We ran DFT (PBEsol) on monoclinic AgAl<sub>2</sub>S<sub>3</sub>I [Cm] (remark: without LO-TO splitting) and found that its highest optical phonon frequency at Γ is 454 cm^-1. We ran DFT (PBEsol) on ScGa2Al3 [P-4m2] and found that its formation energy is -0.3 eV atom⁻¹. When orthorhombic Ba<sub>2</sub>GaSi [Amm2] is calculated with DFT (r2SCAN) (remark: doubtful: two programs disagree under PBEsol), the V/N is 34 Å^3/atom. We ran DFT (r2SCAN) on MgAl3 [I4/mmm] (on the lattice of VAl3) and found that its density of states N(E) averaged over approximately E<sub>F</sub> ± 0.2 eV is 0.327 states/eV per atom and its average band velocity magnitude at E<sub>F</sub> is 13.25 10⁵ m/s. When tetragonal CsNaLi<sub>2</sub>Te<sub>2</sub> [P4mm] is calculated with PET-OMat-S (machine-learned potential), the elastic tensor component C<sub>44</sub> is 4.46 GPa, the isotropic Poisson ratio (VRH) is 0.283, the longitudinal sound velocity v<sub>l</sub> (polycrystalline) is 2.657 km s⁻¹, the polycrystalline transverse sound velocity is 1.462 km s⁻¹ and the θ<sub>D</sub> from elastic constants is 150.9 K. We ran PBEsol+D3(BJ) on orthorhombic Mg<sub>3</sub>S<sub>2</sub>Se [Immm] and found that its static ε<sub>r</sub> is 14. When NbNiGe [P4/nmm] is calculated with SOGGA, the formation energy is -0.6 eV atom⁻¹. We ran ωB97X on tetragonal lutetium orthophosphate (LuPO<sub>4</sub>) [P4/nbm] and found that its calculated energy gap is 11.7 eV. Experimentally, LuPO4 (I41/amd) has an optical gap of 8.6 eV (host exciton creation energy). We ran mBJ on tetragonal CsCdP [P4/nmm] and found that its electron band mass is 0.31 m_e. We ran DFT (PBEsol) on tetragonal Ba<sub>3</sub>Sc<sub>2</sub>Cu<sub>2</sub>O<sub>5</sub>Te<sub>2</sub> [I4/mmm] and found that its calculated energy gap is 1.2 eV. We ran WC on AlB2N3 [P63mc] and found that its calculated energy gap is 3.8 eV. When cubic HfPdGe [F-43m] is calculated with DFT (PBEsol), the hole conductivity effective mass (directional harmonic mean) is 0.435 m_e, the Voigt–Reuss–Hill shear modulus is 59.71 GPa, the isotropic Young's modulus in the Voigt–Reuss–Hill (VRH) scheme is 158.1 GPa, the elastic tensor component C<sub>11</sub> is 202.4 GPa and the elastic tensor component C<sub>12</sub> is 123.4 GPa. When monoclinic AgTl<sub>2</sub>TaO<sub>4</sub> [Cm] is calculated with N12, the V/N is 19 Å^3/atom. We ran DFT (r2SCAN) on Cu2CdSiS2Se2 [C2] and found that its formation energy is -0.6 eV atom⁻¹. When ilmenite-type MnNiO<sub>3</sub> (-2% biaxial strain in the (0001) plane) is calculated with PET-OMat-S (machine-learned potential), the frequency of the lowest Γ-point optical mode (negative values denote imaginary frequencies) is 187.3 cm^-1. When YScAlN3 [P3m1] (-1.6% uniaxial strain along [1-100]) is calculated with DFT (PBEsol), the frequency of the lowest Γ-point optical mode (negative values denote imaginary frequencies) is 143.9 cm^-1, the lattice thermal conductivity (κ<sub>xx</sub> + κ<sub>yy</sub> + κ<sub>zz</sub>)/3 at room temperature is 8.693 W/(m K), the 300 K lattice thermal conductivity (LTC) transverse to the c axis is 9.052 W/(m K), the phonon thermal conductivity along the c-axis at room temperature is 7.976 W/(m K) and the directionally averaged lattice thermal conductivity at room temperature without isotope scattering is 8.694 W/(m K).